Simulation summary

Compound  Space group  Theory  Remark  Debye temperature Θ$_D$ from the average sound velocity [K]  measured
zinc oxide  -  DFT-PBE  -  394.0  Debye temperature = 414 K (calorimetric, T→0 limit from published cryogenic heat capacities)
TiIr$_2$Al  P4/mmm, #123  DFT-PBE  -  388.2  -
Y$_2$ScGaN$_4$  P2/m, #10  DFT-r2SCAN  -  593.9  -
Sc$_2$GaAl$_2$N$_5$  R$\bar{3}$m, #166  DFT-PBEsol  -  890.3  -
CsTlCl$_2$  P$\bar{3}$m1, #164  DFT-PBEsol  -  121.8  -
AlGaPN  Pm, #6  DFT-PBEsol  doubtful  561.1  -
Mg$_3$S$_2$Te  P3m1, #156  DFT (LDA)  -  265.8  -
perovskite potassium nickel trifluoride  -  DFT-PBE  -  442.1  Debye temperature = 478 K (cubic perovskite, 298 K, from elastic constants, from Hill-average sound velocities, ultrasonic pulse)